strontium gallium niobium oxide Sr2GaNbO6 in I4/m, start: r²SCAN
functional: GW (G₀W₀@r²SCAN)
calculated Eg: 5.47 eV
observed: band gap = 3.8 eV (powder, diffuse reflectance)